Computed values

Calculations on InLuO3 [R-3, #148] with r²SCAN+rVV10 yield a total magnetic moment per atom of 0.00 Bohr magnetons per atom. With r²SCAN+rVV10, we obtain for BaHI [P-6m2] a ΔHf of -1.42 eV/atom. Calculations on Cs2SnICl3 [Aem2] with r²SCAN+rVV10 yield a total magnetic moment per atom of 0.00 Bohr magnetons per atom. With r²SCAN+rVV10, from the Fermi surface, we obtain for Ni3Na2As3 [P-6m2, #187] a mean free-carrier plasma frequency ωpl of 3.29 eV. Calculations on CoCuO2 delafossite with DFT (r2SCAN) (remark: without LO-TO splitting) yield an ω_max(Γ) of 721 1/cm. With DFT (r2SCAN), we obtain for Cd4B6O12S [I-43m, #217] a ΔHf of -2.11 eV/atom. With hybrid DFT (HSE06), we obtain for Fe3Ti2Sb2 [R3m, #160] a theoretical band gap of 0.00 eV. With DFT (LDA), we obtain for PtIrMoNb [Pmm2, #25] a ΔHf of -0.49 eV/atom. Calculations on SrZnC2N4 [I-42d, #122] with DFT-PBEsol yield a theoretical minimum direct band gap of 3.78 eV. With DFT (r2SCAN), we obtain for SnMoNb [Cmcm, #63] a total magnetic moment per atom of 0.00 Bohr magnetons per atom. With r²SCAN+rVV10, we obtain for Sn2KSbTe4 [R-3m, #166] a ΔHf of -0.45 eV/atom. Calculations on ZrSiTe [P4/nmm, #129] with optB88-vdW yield a total magnetic moment per atom of 0.00 Bohr magnetons per atom. With an optimally tuned hybrid (PBE-based, with a spin-orbit correction), we obtain for PdGeS3 [C2/m, #12] a theoretical optimally tuned hybrid-functional separation between the lowest direct gap and the fundamental gap of 0.30 eV. Calculations on HoNbO4 [C2/c] with DFT (r2SCAN) yield a clamped-ion dielectric permittivity ε(∞) of 4.51, a lowest optic-mode frequency ω_opt,min of 119 1/cm, a highest phonon frequency at Γ with the non-analytical term correction of 845 1/cm, a largest principal refractive index of 2.19 and a largest principal Born effective charge of Nb of 6.36 e. Calculations on ScRbTe2 [R-3m, #166] with r²SCAN+rVV10 yield a total magnetic moment per atom of 0.00 Bohr magnetons per atom. With DFT (r2SCAN), we obtain for TiCaOF4 [Cc, #9] a ΔHf of -3.85 eV/atom. With a calculation of effective masses (r²SCAN on HSE06's structure, without spin-orbit coupling), we obtain for ZrCuTlSe3 [Cmcm, #63] a ⟨mh*⟩ of 0.51 m_e, an electron DOS mass of 1.01 m_e, a lightest principal electron mass of 0.28 m_e, a heaviest principal electron mass of 2.99 m_e, a CB to CB+1 separation ΔE at the CBM k-point of 0.23 eV and a m*_DOS,h of 1.19 m_e. Calculations on InPd2Y [P6_3/mmc, #194] with DFT (r2SCAN) yield a K0 of 99 GPa. With hybrid DFT (HSE06), we obtain for Re3SnSbAs5 [Fmm2] a theoretical band gap of 1.55 eV. Calculations on YPtAl [P-62m] with DFT (r2SCAN) yield a cell volume per atom of 19.7 Å^3/atom. Calculations on Zr2Ge2SbTe [P4/nmm, #129] with DFT (r2SCAN) yield a crystal density of 7.16 g/cm3, an E_hull (compound itself excluded from the hull) of -3 meV per atom, a cohesive energy of 4.77 eV/atom and a D(EF) of 0.22 per eV per atom. With linear response in PBEsol, we obtain for PbAgBa4P [P4/mmm, #123] an electron-phonon coupling constant of 0.33. With DFT-PBEsol, we obtain for B2 AuLu (compare: structure) a PBEsol equilibrium volume of 21.03 Å^3/atom and an E_form at the PBEsol level of -0.865 eV/atom. Experiment gives AuLu (Pm-3m) a volume of 21.35 Å³/atom (diffraction). With PBEsol with the coupling to phonons, we obtain for Pd2AgH2 [I4/mmm] an electronic specific heat coefficient γ of 3.29 mJ/(mol K²). Calculations on CdNa2O2 [Pbcn, #60] with PBE0 yield a PBE0 band gap of 3.07 eV. With hybrid DFT (HSE06), we obtain for Cs3AsO4 [Pnma] a theoretical minimum direct band gap of 5.28 eV. With HSE06+D3, we obtain for GaSeCl [P3m1] a theoretical minimum direct band gap of 3.36 eV, a crystal density of 4.02 g/cm3 and an E_hull (compound itself excluded from the hull) of 10 meV per atom. Measurements on GaSeCl (phase not stated) find a density of 3.54 g/cm³. With DFT (r2SCAN), we obtain for YPrO2Te [P4/nmm, #129] a crystal density of 6.29 g/cm3 and an E_hull (compound itself excluded from the hull) of 12 meV per atom. With a calculation of masses (PBEsol's bands fitted to HSE06's, with spin-orbit coupling), we obtain for BaTl2Te2 [R-3m, #166] (carriers: holes) a direction-averaged hole mass from HSE06 of 0.30 m_e, a hole mass mh along the lowest-mass direction with the HSE06 hybrid functional of 0.24 m_e, a largest eigenvalue of the HSE06 hole effective mass tensor of 0.62 m_e, a hole density-of-states effective mass (HSE06) of 0.31 m_e, an assured m*_DOS,h (HSE06) of 0.31 m_e and a valence-band Nv*K* at the HSE06 level of 1. With DFT (r2SCAN), we obtain for Bi2TeS2 [P3m1, #156] a ΔHf of -0.36 eV/atom. Calculations on AlHgCl4 [P-1, #2] with the Bethe-Salpeter equation (on r²SCAN's bands) yield a Bethe-Salpeter binding energy Eb of the first singlet exciton of 1.121 eV, a splitting between the lowest singlet and the lowest bright exciton of 0.000 meV, an offset above S1 of the lowest singlet exciton that is not optically dark of 0.000 meV, a first bright exciton's total oscillator strength of 1.37 per nm³, an oscillator strength f of the lowest-energy bright exciton, maximized over light polarization of 4.1 per nm³ and an exciton singlet–triplet splitting of 860.4 meV. With DFT (r2SCAN), we obtain for AuScGe [P6_3mc, #186] a plasmonic figure of merit −ε′/ε″ at 633 nm of 0.00, an optical reflectivity at a wavelength of 633 nm of 51 %, a visible light transmittance of a film 10 nm thick of 16 % and a 633 nm reflectivity contrast between light polarizations of 6 points.